Computed values

* polar orthorhombic (Pca21) ZrO2 with Si on 6.25% of the cation sites, (111) film at -2% biaxial strain, one quasi-random Zr30Si2O64 cell: r2SCAN+rVV10 (remark: not checked against measurements; the polar phase is strongly distorted) lattice constant a 5.264 Å, lattice constant b 5.016 Å, lattice constant c 5.038 Å
* wurtzite GaN alloyed with Ca and Ti at 12.5% and 12.5% of the cation sites, respectively, stress-free, one quasi-random Ga36Ca6Ti6N48 cell: r2SCAN (remark: not checked against measurements) lattice constant a 3.280 Å, lattice constant c 5.232 Å
* polar orthorhombic (Pca21) HfO2 with Cd on 3.12% of the cation sites and compensating vacancies on 1.56% of the O sites, stress-free, one quasi-random Hf31CdO63 cell: PBEsol (remark: not checked against measurements) lattice constant a 5.230 Å, lattice constant b 5.018 Å, lattice constant c 5.061 Å
* ZnO in the NaCl (B1) structure containing 33.3% magnesium on the metal sites, stress-free, one quasi-random Zn32Mg16O48 cell: LDA (remark: not checked against measurements) lattice constant a 4.196 Å
* anatase TiO2 with 1 Y for Ti and 1 F for O in 8 formula units, lowest arrangement found, stress-free, space group Cm, the ideal anatase cell's axes a ≤ b: r2SCAN+rVV10 (remark: not checked against measurements; functionals give different space groups) lattice constant a 3.776 Å, lattice constant b 3.820 Å, lattice constant c 10.030 Å, volume per formula unit 36.17 Å³, largest deviation of a cell angle from 90° 0.5 degrees
* rock salt GaN with Nd on 4.17% of the cation sites, stress-free, one quasi-random Ga46Nd2N48 cell: r2SCAN+rVV10 (remark: not checked against measurements) lattice constant a 4.265 Å
* O-doped wurtzite Al0.75Sc0.25N with O on 6.25% of anion sites and charge-compensating vacancies on 2.08% of cation sites, (0001) film at +2% biaxial strain, one quasi-random Al35Sc12N45O3 cell: r2SCAN (remark: not checked against measurements) lattice constant a 3.289 Å, lattice constant c 4.913 Å
* polar orthorhombic (Pca21) ZrO2 with Sc on 3.12% of the cation sites and F on 1.56% of the anion sites, stress-free, one quasi-random Zr31ScO63F cell: PBEsol (remark: not checked against measurements) lattice constant a 5.255 Å, lattice constant b 5.049 Å, lattice constant c 5.073 Å
* planar-constrained hexagonal h-Al0.67Sc0.33N with 16.7% of the cations replaced by B, clamped to the wurtzite phase's (0001) plane at -3% biaxial strain, one quasi-random Al24Sc16B8N48 cell: PBEsol (remark: not checked against measurements) lattice constant a 3.126 Å, lattice constant c 4.970 Å
* GaN (wurtzite), La content 33.3% of cation sites, (0001) film at +3% biaxial strain, one quasi-random Ga32La16N48 cell: LDA (remark: not checked against measurements) lattice constant a 3.496 Å, lattice constant c 5.302 Å
* (Ga, P) co-doped anatase TiO2 (1 Ga_Ti + 1 P_Ti in 8 f.u.), lowest arrangement found, stress-free, space group P1, the ideal anatase cell's axes a ≤ b: r2SCAN+rVV10 (remark: not checked against measurements) lattice constant a 3.661 Å, lattice constant b 3.793 Å, lattice constant c 9.992 Å, volume per formula unit 34.68 Å³, largest deviation of a cell angle from 90° 0.5 degrees
* polar orthorhombic (Pca21) ZrO2 with Pr on 6.25% of the cation sites and compensating vacancies on 1.56% of the O sites, stress-free, one quasi-random Zr30Pr2O63 cell: r2SCAN+rVV10 (remark: not checked against measurements) lattice constant a 5.297 Å, lattice constant b 5.084 Å, lattice constant c 5.123 Å
* planar-constrained hexagonal h-Al0.83Sc0.17N with 50% of the cations replaced by Ga, stress-free, one quasi-random Ga24Al16Sc8N48 cell: r2SCAN+rVV10 lattice constant a 3.372 Å, lattice constant c 4.443 Å
* zincblende AlN with 4.17% Cr cation substitution, stress-free, one quasi-random Al46Cr2N48 cell: LDA (remark: not checked against measurements) lattice constant a 4.346 Å
* polar orthorhombic (Pca21) HfO2 with uncompensated vacancies on 3.12% of the O sites, (001) film at -2% biaxial strain, Hf32O62 cell: r2SCAN+rVV10 (remark: not checked against measurements) lattice constant a 5.126 Å, lattice constant b 4.915 Å, lattice constant c 5.094 Å
* ZrGa2 (space group Cmmm), axes a < c < b: r2SCAN lattice constant a 3.985 Å, lattice constant b 12.917 Å, lattice constant c 4.128 Å; vs experiment: a = 3.994, b = 12.894, c = 4.123 Å (diffraction, on the paper's own axes)
* polar orthorhombic (Pca21) HfO2 with Y on 3.12% of the cation sites and Nb on 3.12% of the cation sites, stress-free, one quasi-random Hf30YNbO64 cell: r2SCAN (remark: not checked against measurements) lattice constant a 5.254 Å, lattice constant b 5.036 Å, lattice constant c 5.066 Å
* GaN (wurtzite), B content 2.08% of cation sites, stress-free, one quasi-random Ga47BN48 cell: r2SCAN (remark: not checked against measurements) lattice constant a 3.171 Å, lattice constant c 5.164 Å
* wurtzite ZnO with Ca on 25% of the cation sites, stress-free, one quasi-random Zn36Ca12O48 cell: r2SCAN (remark: not checked against measurements) lattice constant a 3.378 Å, lattice constant c 5.229 Å
* planar-constrained hexagonal h-AlN with 25% of the cations replaced by Sc, clamped to the wurtzite phase's (0001) plane at -2% biaxial strain, one quasi-random Al36Sc12N48 cell: r2SCAN (remark: not checked against measurements) lattice constant a 3.159 Å, lattice constant c 4.594 Å
* TiO2:Er (rutile, 2 Er_Ti + 1 V_O in 16 f.u.), lowest arrangement found, stress-free, space group P1, the ideal rutile cell's axes a ≤ b: PBEsol (remark: not checked against measurements; the rutile cell can't hold a distortion that may lower it) lattice constant a 4.637 Å, lattice constant b 4.657 Å, lattice constant c 3.028 Å, volume per formula unit 32.66 Å³, largest deviation of a cell angle from 90° 2.9 degrees
* rock salt GaN with Ca on 4.17% of the cation sites and Zr on 4.17% of the cation sites, stress-free, one quasi-random Ga44Ca2Zr2N48 cell: LDA (remark: not checked against measurements) lattice constant a 4.232 Å
* wurtzite Al0.67Sc0.33N with Zn on 8.33% of the cation sites and Si on 8.33% of the cation sites, stress-free, one quasi-random Al24Sc16Si4Zn4N48 cell: r2SCAN (remark: not checked against measurements) lattice constant a 3.258 Å, lattice constant c 5.037 Å
* BaTiO3 (perovskite, 8 f.u. cell, 6 Hf in place of Ti), one quasi-random cell, stress-free, space group P4mm, pseudocubic axes a ≤ b ≤ c: PBEsol (remark: not checked against measurements; its symmetry isn't settled) lattice constant a 4.108 Å, lattice constant b 4.108 Å, lattice constant c 4.149 Å, volume per formula unit 70.01 Å³, mean bond angle at the anions that join octahedra 177.8 degrees